DFT results

Formula & Space group & lab value & Functional & Result \\
\hline
tetragonal Pb$_2$ZrTiO$_6$ & I4mm & - & HSE06 with spin-orbit coupling & E$_g$ (HSE06+SOC) 3.10 eV; HSE06 spin splitting at the valence band maximum 13 meV; HSE06 k-linear spin-splitting coefficient at the VBM 0.42 eV Å; Rashba-like share of the spin pattern at the top of the valence band (HSE06 hybrid functional) 84 %; proportion of spin along one axis at the top of the valence band (HSE06 functional) 87 %; overall uniaxial spin fraction at the valence band maximum in HSE06 50 % \\
orthorhombic Cd$_2$ZnSe$_3$ & Imm2 & Cd2ZnSe3 (alloy, P63mc): band gap = 1.99 eV (295 K, photoluminescence) & HSE06 with spin-orbit coupling & E$_g$ (HSE06+SOC) 1.59 eV; Δ$_{SO}$ (HSE06+SOC) 0.417 eV; HSE06 spin splitting at the valence band maximum 0.000 meV; HSE06 k-linear spin-splitting coefficient at the VBM 0.05 eV Å; Rashba-like share of the spin pattern at the top of the valence band (HSE06 hybrid functional) 0.00 %; spin splitting at the bottom of the conduction band with the HSE06 hybrid functional 0.000 meV \\
orthorhombic Bi$_2$GeO$_5$ & Cmc2$_1$ & Bi2GeO5 (orthorhombic, Cmc21): optical gap = 3.35 eV (powder, nanostructure, from absorption edge near 370 nm, nanosheet microflowers, UV-vis diffuse reflectance) & HSE06 with spin-orbit coupling & E$_g$ (HSE06+SOC) 3.43 eV; HSE06 spin splitting at the valence band maximum 0.000 meV; HSE06 k-linear spin-splitting coefficient at the VBM 0.09 eV Å; Rashba-like share of the spin pattern at the top of the valence band (HSE06 hybrid functional) 64 %; proportion of spin along one axis at the top of the valence band (HSE06 functional) 98 %; overall uniaxial spin fraction at the valence band maximum in HSE06 98 % \\
tetragonal Cd$_3$ZnTe$_4$ & I$\bar{4}$2m & - & HSE06 with spin-orbit coupling & E$_g$ (HSE06+SOC) 1.52 eV; Δ$_{SO}$ (HSE06+SOC) 0.959 eV; HSE06 spin splitting at the valence band maximum 0.000 meV; HSE06 k-linear spin-splitting coefficient at the VBM 0.02 eV Å; Rashba-like share of the spin pattern at the top of the valence band (HSE06 hybrid functional) 0.00 %; spin splitting at the bottom of the conduction band with the HSE06 hybrid functional 0.000 meV \\
cubic In$_4$Sb$_3$As & P$\bar{4}$3m & - & HSE06 with spin-orbit coupling & E$_g$ (HSE06+SOC) 0.00 eV \\
monoclinic Ag$_2$HgSiTe$_3$Se & Cm & - & HSE06 with spin-orbit coupling & E$_g$ (HSE06+SOC) 0.80 eV; HSE06 spin splitting at the valence band maximum 3 meV; HSE06 k-linear spin-splitting coefficient at the VBM 0.36 eV Å; Rashba-like share of the spin pattern at the top of the valence band (HSE06 hybrid functional) 43 %; proportion of spin along one axis at the top of the valence band (HSE06 functional) 96 %; overall uniaxial spin fraction at the valence band maximum in HSE06 92 % \\
tetragonal CuZn$_2$GaTe$_4$ & I$\bar{4}$2m & - & HSE06 with spin-orbit coupling & E$_g$ (HSE06+SOC) 1.62 eV; Δ$_{SO}$ (HSE06+SOC) 0.838 eV; HSE06 spin splitting at the valence band maximum 0.000 meV; HSE06 k-linear spin-splitting coefficient at the VBM 0.10 eV Å; Rashba-like share of the spin pattern at the top of the valence band (HSE06 hybrid functional) 0.00 %; proportion of spin along one axis at the top of the valence band (HSE06 functional) 51 % \\
rhombohedral HgGa$_4$Sb$_4$Te & R3m & - & HSE06 with spin-orbit coupling & E$_g$ (HSE06+SOC) 0.30 eV; HSE06 spin splitting at the valence band maximum 0.000 meV; HSE06 k-linear spin-splitting coefficient at the VBM 0.05 eV Å; Rashba-like share of the spin pattern at the top of the valence band (HSE06 hybrid functional) 0.00 %; spin splitting at the bottom of the conduction band with the HSE06 hybrid functional 0.000 meV; HSE06 k-linear spin-splitting coefficient at the CBM 0.54 eV Å \\
AgMg2AlTe4 & I-42m & - & HSE06 with spin-orbit coupling & E$_g$ (HSE06+SOC) 2.45 eV; Δ$_{SO}$ (HSE06+SOC) 0.787 eV; HSE06 spin splitting at the valence band maximum 10 meV; HSE06 k-linear spin-splitting coefficient at the VBM 0.27 eV Å; Rashba-like share of the spin pattern at the top of the valence band (HSE06 hybrid functional) 0.00 %; proportion of spin along one axis at the top of the valence band (HSE06 functional) 50 % \\
orthorhombic In$_4$As$_3$P & Pmm2 & - & HSE06 with spin-orbit coupling & E$_g$ (HSE06+SOC) 0.54 eV; Δ$_{SO}$ (HSE06+SOC) 0.330 eV; HSE06 spin splitting at the valence band maximum 0.000 meV; HSE06 k-linear spin-splitting coefficient at the VBM 0.01 eV Å; Rashba-like share of the spin pattern at the top of the valence band (HSE06 hybrid functional) 0.00 %; spin splitting at the bottom of the conduction band with the HSE06 hybrid functional 0.000 meV \\
CuAg$_2$PTe$_4$ & I$\bar{4}$ & - & HSE06 with spin-orbit coupling & E$_g$ (HSE06+SOC) 0.33 eV; Δ$_{SO}$ (HSE06+SOC) 0.723 eV; HSE06 spin splitting at the valence band maximum 23 meV; HSE06 k-linear spin-splitting coefficient at the VBM 0.60 eV Å; Rashba-like share of the spin pattern at the top of the valence band (HSE06 hybrid functional) 0.00 %; proportion of spin along one axis at the top of the valence band (HSE06 functional) 50 % \\
monoclinic Mg$_2$CdSe$_3$ & Cc & - & HSE06 with spin-orbit coupling & E$_g$ (HSE06+SOC) 2.76 eV; Δ$_{SO}$ (HSE06+SOC) 0.410 eV; HSE06 spin splitting at the valence band maximum 0.000 meV; HSE06 k-linear spin-splitting coefficient at the VBM 0.04 eV Å; Rashba-like share of the spin pattern at the top of the valence band (HSE06 hybrid functional) 0.00 %; spin splitting at the bottom of the conduction band with the HSE06 hybrid functional 0.000 meV \\